Simulation summary

| formula | space group | case | method | remark | mean electron effective mass [electron masses] | experiment |
|---|---|---|---|---|---|---|
| rock-salt rubidium fluoride | Fm-3m, No. 225 | - | AM05 | - | 0.49 | - |
| Ge3Si3N8 | C2 | -4.5% uniaxial strain along [001] | DFT-PBEsol | - | 0.41 | - |
| MgSn5O6 (magnesium tin oxide) | Cm, No. 8 | - | vdW-DF | - | 0.33 | - |
| S1 Se1 Sn1 | - | sheet | WC+SOC | - | 0.35 | - |
| Ge2 N4 Si1 | R3m, No. 160 | (0001) in-plane biaxial strain of +0.75% | PBE+D3 | - | 0.37 | - |
| KYHf2O6 (potassium yttrium hafnium oxide) | Amm2, No. 38 | - | revPBE | doubtful | 1.30 | - |
| BaPbSn2O6 (barium lead tin oxide) | P4_2/mcm, No. 132 | - | DFT-PBE | - | 0.49 | - |
| Hf2ZrTiO8 | P-42m | - | DFT-r2SCAN | doubtful | 2.04 | - |
| Ge1 N8 Si2 Sn3 | Imm2, No. 44 | - | WC | - | 0.18 | - |
| InGaSSe | - | sheet, +1% biaxial strain in its plane | GLLB-SC | - | 0.23 | - |
| Pb2HfTiO6 (lead hafnium titanium oxide) | R3m, No. 160 | - | DFT-PBEsol | - | 1.19 | - |
| MgCl2 (magnesium chloride) | P4_2/mnm, No. 136 | (001) in-plane biaxial strain of -1% | PBEsol+D3 | - | 0.36 | - |
| rock-salt strontium telluride | - | (001) in-plane biaxial strain of +1.5% | WC | doubtful | 0.35 | - |
| Al2O3 (alumina) | R-3, No. 148 | - | mBJ | - | 0.43 | - |
| ScInN2 (scandium indium nitride) | P-1, No. 2 | - | WC | - | 0.17 | - |
| InGaP2 (indium gallium phosphide) | Pmn2_1, No. 31 | - | DFT-r2SCAN | - | 0.10 | InGaP2 (alloy, F-43m): electron mass = 0.092 m_e (film, optically detected cyclotron resonance) |